thortveitite-type magnesium diphosphate / r²SCAN / net moment: 0.00 μB/atom
LiPtAl2 in Fm-3m, (110) surface / r²SCAN / work function: 3.73 eV
Sm4Pt3Zn in Pmm2 / r²SCAN / shear modulus: 26 GPa / Young's modulus: 71 GPa
TlPaO3 in Pm-3m / HSE06 / bulk modulus in HSE06: 153 GPa / shear modulus in HSE06: 64 GPa / Young's modulus in HSE06: 169 GPa
Fe3C in P6322 / r²SCAN / net moment: 1.75 μB/atom; vs experiment: Fe3C (cementite, Pnma): saturation moment per atom 1.2 μB (291 K, average per Fe atom at 18 C)
orthorhombic Mn₃Cu in Cmcm, No. 63 / r²SCAN / net moment: 0.91 μB/atom
tetragonal Nb₂Co in I4/mcm, No. 140, element: Co / r²SCAN, initial state alone / mean initial-state estimate of the Co 2p3/2 binding energy: 778.57 eV / range of the initial-state estimates of Co 2p3/2 over the sites: 0.00 eV
Nb5Pd4P4 in I4/m / PBEsol / density: 8.82 g/cm³ / energy above competing phases: -1 meV/atom / states at Fermi level: 0.45 per eV per atom
cubic Fe₂Cd in Fd3̄m, No. 227, (211) slab / r²SCAN / surface energy: 1.54 J/m2
tetragonal CuCd₂GaTe₄ in I4̄, No. 82 / r²SCAN / energy of formation: -0.44 eV/atom
eta-carbide Mo₃Ni₃C / PBEsol+DMFT at 600 K with a fixed double counting / magnetic ions' share of the states at the poorer edge of the gap by DMFT, taken as 0 if there is no gap or a wide band sets it: 0.00 %
wurtzite-stannite copper cadmium germanium sulfide / HSE06 / calculated least direct gap: 1.68 eV; vs experiment: band gap 2.05 eV (orthorhombic)
SmAu3Al7 in R-3c / r²SCAN / energy of formation: -0.57 eV/atom
hexagonal NaSrAs in P6̄2m, No. 189 / r²SCAN / volume: 27.1 Å³/atom; vs experiment: volume 27.04 Å³/atom (diffraction)
CaAl2O4 in P21/m / HSE06 / calculated band gap: 6.91 eV
orthorhombic InGaTeS₂ in Cmc2₁, No. 36 / HSE06+D3 / volume: 24.3 Å³/atom